AlNaSe<sub>2</sub> in C2, no. 5 (under uniaxial strain of +2.4% in the [010] direction) was studied in RS-DDH, where its calculated band gap E<sub>g</sub> equals 4.98 eV.
Within LDA, Pb<sub>3</sub>SrS<sub>4</sub> in R-3m, no. 166 (under uniaxial strain of +1% in the [1-100] direction) is found to have a calculated band gap E<sub>g</sub> of 0.65 eV.
Within mTASK, ordered Ga<sub>0.5</sub>Al<sub>0.5</sub>N in Cm, no. 8 is found to have a calculated band gap E<sub>g</sub> of 4.22 eV.
ordered In<sub>0.5</sub>Ga<sub>0.5</sub>N in R-3m, no. 166 (at 1.5 gigapascals) was studied in MN15-L, where its calculated band gap E<sub>g</sub> equals 1.13 eV. Experiment gives In0.5Ga0.5N (alloy, wurtzite, P63mc) a band gap of 1.75 eV (film, 295 K, optical absorption).